First-principles data

SG4 run on La3Zn2Ge in P4/mmm finished: volume = 25 Å³/atom
DFT-PBEsol run on calcium silver arsenide (CaAgAs) in No. 216 finished: volume = 23 Å³/atom [observed: CaAgAs (P-62m): volume 21.32 Å³/atom (diffraction)]
DFT-HSE06 run on Pb2SeTe in No. 166, -1.5% equibiaxial strain in (0001) finished: volume = 31 Å³/atom
optPBE-vdW run on GeSi5C2 in No. 160 finished: volume = 16 Å³/atom
DFT-PBEsol run on BaHgS2 in R-3m finished: volume = 38 Å³/atom [observed: BaHgS2 (Pmc21): volume 27.86 Å³/atom (296 K, diffraction)]
HISS run on L21 InAu2Zr finished: volume = 19 Å³/atom [observed: volume 19.05 Å³/atom (diffraction)]
HISS run on hafnium silver sulfide (HfAg3S4) in No. 215 finished: volume = 29 Å³/atom
AM05 run on ZrHf3CN2 in No. 107 finished: volume = 13 Å³/atom
PET-OMat-S (machine-learned potential) run on HgCdZn2S3Se in No. 38 finished: volume = 24 Å³/atom
DFT-r2SCAN run on Ge4Si in No. 139 finished: volume = 19 Å³/atom
PET-MAD-S 1.6+D3(BJ) (machine-learned potential) run on AlGaPAs in No. 160, under uniaxial strain of -1% in the [0001] direction finished: volume = 21 Å³/atom
DFT-PBEsol run on potassium indium sulfide (KInS) in No. 11 finished: volume = 29 Å³/atom